{"formula": "InAgSe2", "sg": "P3m1", "xc": "PET-OMat-S (machine-learned potential)", "Voigt–Reuss–Hill shear modulus [GPa]": 11.73, "Young's modulus (Voigt–Reuss–Hill average) [GPa]": 32.15, "c11 [GPa]": 60.72, "c12 [GPa]": 41.44, "c13 [GPa]": 26.39, "c33 [GPa]": 64.36}
{"formula": "In5PdSc", "sg": "P4/mmm", "case": "neutral Sc vacancy, 28-atom cell, from the pure elements", "xc": "SevenNet-0 (machine-learned potential)", "formation enthalpy [eV]": 1.2}
{"formula": "AlCuPtY3Mg3", "sg": "P3", "case": "neutral Y self-interstitial, 27-atom cell", "xc": "DFT-PBEsol", "electronic density of states near the Fermi level (within about 0.4 eV) [states/eV per atom]": 0.615}
{"formula": "ordered Mg1.5Zn0.5IrSi", "sg": "Cm", "xc": "DFT-r2SCAN", "lattice parameter a [Å]": 7.154, "b-axis lattice constant [Å]": 4.141, "cell length c [Å]": 8.651, "calculated density [g cm⁻³]": 7.502, "⟨d_NN⟩ [Å]": 2.568, "mean Zn–neighbor distance (11 nearest neighbors) [Å]": 2.773}
{"formula": "full-Heusler HfNi2Sn", "sg": "Fm-3m", "xc": "MS-B86bl", "electronic density of states near the Fermi level (within about 0.4 eV) [states/eV per atom]": 0.503}
{"formula": "ordered NiSe0.5S1.5", "case": "neutral Ni vacancy (next to 6 S) in a sheet, 36-atom cell, from the pure elements", "xc": "DFT (LDA)", "remark": "doubtful: it includes the strain energy of another functional's geometry", "formation enthalpy [eV]": 2.7}
{"formula": "Mg3Cd3S4Te2", "sg": "P3m1", "case": "I substituting for Te (next to 1 Cd and 3 Mg), 1 in 8", "xc": "TPSS", "remark": "doubtful: the moment doesn't fit the electron count, so bands are partly filled on this k-mesh", "net μ_spin per cell [μB]": 0.556, "largest local spin magnetic moment μ_spin [μB]": 0.021}
{"formula": "CrKO2", "sg": "P6_3/mmc", "case": "neutral O vacancy, 32-atom cell", "xc": "HSE12", "remark": "not the ground state", "calculated largest gap near E_F [eV]": 2.566, "calculated highest occupied to lowest unoccupied eigenvalue gap [eV]": 2.566, "net μ_spin per cell [μB]": 24, "largest local spin magnetic moment μ_spin [μB]": 2.665}
{"formula": "ordered W0.25Mo0.75Se1.25Te0.75", "sg": "P1", "case": "As incorporated on the Te sublattice (next to 2 Mo and 1 W), 1 in 6", "xc": "DFT (LDA)", "remark": "doubtful: it includes the strain energy of another functional's geometry", "substitution energy E_sub [eV]": 0.7}
{"formula": "InCuSe2", "sg": "I-42m", "xc": "LDA+U", "c33 [GPa]": 34.26, "c44 [GPa]": 6.61, "VRH Poisson's ratio": 0.322, "measured": "InCuSe2 (I-42d): Poisson's ratio = 0.35 (polycrystal, 295 K, from pulse-echo speeds of sound)"}
{"formula": "CoRu4Mo", "sg": "P-6m2", "case": "(11-20) face, 8.1 Å film", "xc": "vdW-DF2", "remark": "doubtful: it includes the strain energy of another functional's geometry", "specific surface energy [J/m²]": 2.3}
{"formula": "Ca3Ga2O6", "sg": "I4/mmm", "case": "(101) surface, 11.1 Å film", "xc": "r2SCAN+D3(BJ)-ATM", "specific surface energy [J/m²]": 1.0}